Au2BiInO4 (P-3m1) was studied in MACE-MPA-0 (machine-learned potential), where its modulus of rigidity (Hill average) equals 25.49 GPa, its Hill-averaged Young's modulus equals 70.01 GPa, its elastic constant C11 equals 113.9 GPa, its elastic constant C12 equals 66.73 GPa, its elastic constant C13 equals 74.50 GPa and its elastic constant C33 equals 199.1 GPa.
TaNbC2 (P4/mmm) was studied in SevenNet-l3i5 (machine-learned potential), where its modulus of rigidity (Hill average) equals 162.3 GPa, its Hill-averaged Young's modulus equals 414.5 GPa, its elastic constant C11 equals 513.5 GPa, its elastic constant C12 equals 276.7 GPa, its elastic constant C13 equals 136.2 GPa and its elastic constant C33 equals 663.5 GPa.
CsCl-type RuSi was studied in PET-MAD-S 1.6 (machine-learned potential), where its modulus of rigidity (Hill average) equals 128.9 GPa, its Hill-averaged Young's modulus equals 325.5 GPa, its elastic constant C11 equals 436.5 GPa, its elastic constant C12 equals 124.3 GPa, its elastic constant C44 equals 113.4 GPa and its isotropic Poisson ratio (VRH) equals 0.262.
Within PBEsol, Li7SbO6 (R3) is found to have a modulus of rigidity (Hill average) of 57.25 GPa, a Hill-averaged Young's modulus of 142.5 GPa, an elastic constant C11 of 158.7 GPa, an elastic constant C12 of 57.66 GPa and an elastic constant C13 of 59.02 GPa.
PbSnSi6 (P-42m) was studied in PBE (remark: doubtful), where its modulus of rigidity (Hill average) equals 39.36 GPa, its Hill-averaged Young's modulus equals 98.46 GPa, its elastic constant C11 equals 103.7 GPa, its elastic constant C12 equals 50.30 GPa, its elastic constant C13 equals 43.58 GPa and its elastic constant C33 equals 110.4 GPa.
Within SevenNet-0 (machine-learned potential), HgSbTe2 (P-6m2) is found to have a modulus of rigidity (Hill average) of 5.11 GPa, a Hill-averaged Young's modulus of 14.53 GPa and an isotropic Poisson ratio (VRH) of 0.423.
Zn4SeTe3 (Pm) was studied in MACE-MPA-0+D3(BJ) (machine-learned potential), where its modulus of rigidity (Hill average) equals 20.44 GPa, its Hill-averaged Young's modulus equals 54.31 GPa, its isotropic Poisson ratio (VRH) equals 0.328, its longitudinal wave velocity of the polycrystalline aggregate equals 3.796 km s⁻¹, its isotropic aggregate VS equals 1.919 km s⁻¹ and its θD from the mean sound velocity equals 213.4 K.
rock-salt MgSe (Fm-3m) was studied in PBE, where its modulus of rigidity (Hill average) equals 41.59 GPa, its Hill-averaged Young's modulus equals 101.6 GPa, its elastic constant C11 equals 114.7 GPa, its elastic constant C12 equals 34.02 GPa and its elastic constant C44 equals 42.45 GPa.
Ni2FeMnP2 (Pmn2_1) was studied in PET-OMat-S (machine-learned potential), where its modulus of rigidity (Hill average) equals 64.43 GPa and its Hill-averaged Young's modulus equals 172.8 GPa.
HfAlN (P31m) was studied in MACE-MPA-0 (machine-learned potential), where its modulus of rigidity (Hill average) equals 57.94 GPa, its Hill-averaged Young's modulus equals 156.3 GPa, its elastic constant C11 equals 244.8 GPa, its elastic constant C12 equals 125.0 GPa, its elastic constant C13 equals 128.3 GPa and its elastic constant C33 equals 301.6 GPa.
Pt was studied in SevenNet-0 (machine-learned potential), where its modulus of rigidity (Hill average) equals 47.04 GPa, its Hill-averaged Young's modulus equals 132.8 GPa, its elastic constant C11 equals 279.9 GPa, its elastic constant C12 equals 236.8 GPa, its elastic constant C44 equals 78.79 GPa and its isotropic Poisson ratio (VRH) equals 0.412. When it is measured, the shear modulus is 64 GPa (fcc), the Young's modulus is 172 GPa (293 K), the C11 is 346.7 GPa (single crystal, 300 K), the C12 is 250.7 GPa (single crystal, 300 K), the C44 is 76.5 GPa (single crystal, 300 K) and the Poisson's ratio is 0.38 (polycrystal, 295 K).
Bi2Mg2Ba (P-3m1) was studied in PET-OMat-S (machine-learned potential), where its modulus of rigidity (Hill average) equals 18.73 GPa, its Hill-averaged Young's modulus equals 47.06 GPa, its elastic constant C11 equals 58.11 GPa, its elastic constant C12 equals 19.94 GPa, its elastic constant C13 equals 19.65 GPa and its elastic constant C33 equals 54.96 GPa.